{"compound": "L12 trinickel aluminide", "method": "PET-OMat-S (machine-learned potential)", "V/N [Å3/atom]": 11.2}
{"compound": "(100)-oriented NbRh surface", "space_group": "Pmma, orthorhombic", "system": "13.6 Å slab", "method": "DFT-r2SCAN", "surface energy [J/m^2]": 2.25}
{"compound": "(100)-oriented ZrRhAg2 surface", "space_group": "I4/mmm, tetragonal", "system": "7.6 Å slab", "method": "DFT-PBEsol", "work function Φ [eV]": 4.32}
{"compound": "(101)-oriented PtIn2 surface", "space_group": "I4/mcm, tetragonal", "system": "4.2 Å slab", "method": "DFT-r2SCAN", "work function Φ [eV]": 4.39}
{"compound": "Pb3O4", "space_group": "P42/mbc", "system": "Ir substituting for Pb (6-fold site), 1 in 12", "method": "DFT-PBEsol", "ΔE_sub [eV]": 0.49}
{"compound": "(11-20)-oriented tristrontium dibismuthide surface", "space_group": "P-3m1, trigonal", "system": "14.1 Å slab", "method": "PET-OMAD-S (machine-learned potential)", "surface energy [J/m^2]": 0.47}
{"compound": "ZnAlPS", "space_group": "R3m", "system": "(11-20) surface, 17.2 Å film", "method": "mTASK", "VBM depth below vacuum [eV]": 6.12}
{"compound": "Au6AgSn", "space_group": "P-6m2, hexagonal", "system": "neutral missing gold atom (site 2 of 2), 24-atom supercell, elemental reference states", "method": "DFT-PBEsol", "formation energy E_f [eV]": 0.40}
{"compound": "(10-10)-oriented Ti2CoGa3 surface", "space_group": "P63/mmc, hexagonal", "system": "4.3 Å slab", "method": "DFT (LDA)", "density of states within about 0.2 eV of the Fermi energy [states/eV per atom]": 1.194, "near-EF spin polarization [%]": 6.20, "largest single-site spin moment (m_max) [Bohr magnetons]": 0.593}
{"compound": "(110)-oriented Ni5Cu surface", "space_group": "P4/mmm, tetragonal", "system": "5.2 Å slab", "method": "DFT-r2SCAN", "work function Φ [eV]": 4.92}
{"compound": "manganese aluminum", "space_group": "P4/mmm, tetragonal", "system": "indium atom occupying an aluminum lattice site, site fraction 1/16", "method": "BEEF-vdW", "remark": "doubtful: it includes the strain energy of another functional's geometry", "ΔE_sub [eV]": 1.60}
{"compound": "TaW5Mo4", "space_group": "P4/mmm, tetragonal", "method": "DFT-HSE06", "remark": "doubtful: it includes the strain energy of another functional's geometry", "formation energy per atom [eV/atom]": -0.05}
{"compound": "L12 VRh3", "system": "iron atom occupying a vanadium lattice site, dopant: Fe, 25%", "method": "DFT-r2SCAN", "density of states within about 0.4 eV of the Fermi energy [states/eV per atom]": 0.732, "near-EF spin polarization [%]": 6.73, "M_tot per cell [Bohr magnetons]": 4.065, "largest single-site spin moment (m_max) [Bohr magnetons]": 3.470}
{"compound": "Al3GaTeSe3", "space_group": "Cm, monoclinic", "method": "r2SCAN+D3(BJ)", "calculated band gap [eV]": 1.30}
{"compound": "BaNb6AgO9", "space_group": "I212121", "system": "far pair", "method": "vdW-DF", "density of states within about 0.4 eV of the Fermi energy [states/eV per atom]": 0.358}
{"compound": "PtSnMoS6", "space_group": "P312, trigonal", "method": "rVV10", "V/N [Å3/atom]": 21.6}
{"compound": "Re2S3Te", "space_group": "P-1", "system": "I substituting for S (site 2 of 3), 1 in 18", "method": "MACE-MPA-0+D3(BJ) (machine-learned potential)", "ΔE_sub [eV]": 1.61}
{"compound": "AuAg5Zn6", "space_group": "Cmmm, orthorhombic", "system": "aluminum atom occupying a zinc lattice site (next to 6 Ag and 2 Au), site fraction 1/18", "method": "DFT-PBEsol", "ΔE_sub [eV]": -0.20}
{"compound": "NbPt2", "space_group": "Immm, orthorhombic", "system": "antimony atom occupying a platinum lattice site, site fraction 1/18", "method": "DFT-r2SCAN", "remark": "doubtful", "ΔE_sub [eV]": 1.40}
{"compound": "Mg4As3P5", "space_group": "P1, triclinic", "method": "DFT-HSE06", "energy relative to the composition-weighted average of MgP2 and MgAs2 in their Pna21 forms [meV/atom]": 19.29}
{"compound": "Zr2NbPd", "space_group": "P4/mmm", "system": "neutral Nb-on-Pd antisite, 32-atom cell, from the pure elements", "method": "PET-OMAD-S (machine-learned potential)", "formation energy E_f [eV]": 2.01}
{"compound": "Ga2SbAs", "space_group": "Cm, monoclinic", "method": "DFT-r2SCAN", "average nearest-neighbor distance around As (CN = 4) [Å]": 2.500, "average nearest-neighbor distance around Sb (CN = 4) [Å]": 2.617}
{"compound": "Rh4Pt5", "system": "(110)-oriented slab, ≈12-Å-thick layer, film plane {100} in the underlying cubic frame, outermost Pt exchanged for Ir", "method": "DFT-r2SCAN", "density of states within about 0.2 eV of the Fermi energy [states/eV per atom]": 1.504}
{"compound": "orthorhombic lithium thioindate", "system": "neutral antisite lithium on the indium sublattice, 32-atom supercell", "method": "DFT-HSE06", "calculated largest Eg near the Fermi energy [eV]": 2.511, "calculated electronic gap between occupied and empty levels [eV]": 0.112, "M_tot per cell [Bohr magnetons]": 2, "largest single-site spin moment (m_max) [Bohr magnetons]": 0.431, "experiment": "undoped LiInS2 (orthorhombic wurtzite-type (beta-NaFeO2 type), Pna21): band gap 3.72 eV (single crystal, 80 K, optical absorption edge)"}